{"compound": "TiPdPtAu", "space_group": "I4̄m2, #119", "method": "EAM (force field)", "G_VRH [GPa]": 33.48, "isotropic Young's modulus in the Voigt–Reuss–Hill (VRH) scheme [GPa]": 94.32, "elastic tensor component C11 [GPa]": 192.7, "elastic tensor component C12 [GPa]": 148.1, "elastic tensor component C13 [GPa]": 169.5, "elastic tensor component C33 [GPa]": 210.1}
{"compound": "hcp aluminum", "space_group": "P6₃/mmc, #194", "method": "EAM (force field)", "energy relative to fcc [meV atom⁻¹]": 19.01}
{"compound": "hafnium oxide", "space_group": "Pca2₁, #29", "system": "+3.6% shear strain between [100] and [010]", "method": "LDA", "strain-induced change in total energy [meV atom⁻¹]": 6.371, "shear stress τ [GPa]": 5.247}
{"compound": "HfTaCd", "space_group": "P4/nmm", "method": "PBEsol", "cell volume per atom [Å3/atom]": 19.7}
{"compound": "platinum", "space_group": "I4/mmm, #139", "expt.": "Pt (Fm-3m): volume = 15.08 Å³/atom (diffraction)", "method": "r2SCAN", "cell volume per atom [Å3/atom]": 15.5}
{"compound": "ordered NbSe₀.₇₅S₀.₂₅", "space_group": "P6̄m2, #187", "method": "PBEsol", "remark": "without LO-TO splitting", "ω_max(Γ) [1/cm]": 377}
{"compound": "HfAgNiCu", "space_group": "Pmmm, #47", "system": "on the lattice of HfRhNiCu", "method": "r2SCAN+rVV10", "density of states within about 0.2 eV of the Fermi energy [states/eV per atom]": 1.052, "Fermi velocity averaged over the Fermi surface [10⁵ m/s]": 2.861, "largest local spin magnetic moment μ_spin [Bohr magnetons]": 0.000}
{"compound": "KZrTe₂", "space_group": "R3m, #160", "method": "PBEsol", "remark": "doubtful: it relaxed to a cell whose proportions differ from the given one's by over 8%", "cell volume per atom [Å3/atom]": 30.2}
{"compound": "Au₂P₂TeSe₃", "space_group": "P1, #1", "method": "rVV10", "lowest q = 0 optical phonon frequency ν_opt (minus sign if imaginary) [1/cm]": 46.62}
{"compound": "Ca₂Zn₃O₅", "space_group": "R3̄m, #166", "method": "r2SCAN", "cell volume per atom [Å3/atom]": 11.2}
{"compound": "PtS₂Cl₂", "space_group": "C2/m, #12", "method": "HSE06+D3", "minimum distance from S to its nearest neighbors [Å]": 2.064, "longest center-to-vertex distance in the S coordination polyhedron [Å]": 2.064}
{"compound": "ZrPtSn", "space_group": "F4̄3m, #216", "method": "r2SCAN", "Poisson's ratio (Hill)": 0.293, "polycrystalline longitudinal sound velocity [km/s]": 4.819, "transverse sound velocity v_t of the polycrystalline aggregate [km/s]": 2.606, "θ_D from the mean sound velocity [K]": 310.8}
{"compound": "B1 aluminum nitride", "system": "+0.8% uniaxial strain along [111]", "expt.": "AlN (F-43m): smallest direct gap = 5.93 eV (film, spectroscopic ellipsometry)", "method": "r2SCAN", "calculated E_g^dir [eV]": 6.472}
{"compound": "KGaSiSeS3", "space_group": "P1", "method": "SevenNet-l3i5 (machine-learned potential)", "remark": "without LO-TO splitting", "ω_max(Γ) [1/cm]": 473}
{"compound": "Fe₅Ge", "space_group": "P3̄m1, #164", "method": "HSE06", "bulk modulus B [GPa]": 148}
{"compound": "SiSSe", "space_group": "C2/m, #12", "system": "-3% biaxial strain in the (001) plane", "method": "SevenNet-0+D3(BJ) (machine-learned potential)", "strain-induced change in total energy [meV atom⁻¹]": 7.695, "direction-averaged in-plane stress σ_ip (positive for tension) [GPa]": -1.766}
{"compound": "Zr₂Sn", "space_group": "I4/mmm, #139", "method": "LDA", "ΔH_f [eV per atom]": -0.50}
{"compound": "bixbyite indium oxide", "space_group": "Ia3̄, #206", "system": "+2.4% biaxial strain in the (001) plane", "expt.": "unstrained In2O3 (Ia-3): volume = 12.94 Å³/atom (diffraction)", "method": "PET-OMAD-S+D3(BJ) (machine-learned potential)", "cell volume per atom [Å3/atom]": 13.2}
{"compound": "Pb₂Ge₃C", "space_group": "Imm2, #44", "method": "PBEsol", "cell volume per atom [Å3/atom]": 23.5}
{"compound": "HfSH₂", "space_group": "R3m, #160", "method": "HISS", "calculated E_g^dir [eV]": 1.605}
{"compound": "VSnO₂", "space_group": "R3̄m, #166", "method": "r2SCAN+rVV10", "cell volume per atom [Å3/atom]": 13.4}
{"compound": "Sn₂Ge₅Pb", "space_group": "R3m, #160", "method": "GFN1-xTB (tight binding)", "cell volume per atom [Å3/atom]": 28.6}
{"compound": "HfTi2Cu3", "space_group": "P-3m1", "method": "PET-OMat-S (machine-learned potential)", "bulk modulus B [GPa]": 122}
{"compound": "Mg2ZnO3", "space_group": "Cc", "method": "r2SCAN", "ΔH_f [eV per atom]": -2.43}